Computed values

- TiSi4C5 [R3m], at 6 GPa: r2SCANh calculated electronic band gap 1.89 eV
- orthorhombic ordered W0.5Mo0.5S2 [Pmma], at 4 GPa: HSE calculated electronic band gap 1.08 eV; vs experimental value: W0.5Mo0.5S2 (alloy, P63/mmc) at ambient pressure: band gap = 1.4 eV (photoluminescence at ambient conditions)
- hexagonal ordered Si0.5Ge0.5 [P-6m2], +1.6% uniaxial strain along [11-20]: Tersoff (force field) (remark: without LO-TO splitting) top zone-centre optical mode 503 cm⁻¹; vs experimental value: Si0.5Ge0.5 (diamond-type random alloy, Fd-3m): highest zone-centre phonon = 490 cm⁻¹ (film, 300 K, Raman scattering)
- monoclinic ZrTa3Si4 [Pm], at 2 GPa: r²SCAN a-axis length 5.037 Å, length of lattice vector b 3.775 Å, lattice parameter c 6.543 Å, theoretical density 9.964 g/cm3, mean NN distance 2.511 Å, mean Ta-site bond distance (CN = 7) 2.654 Å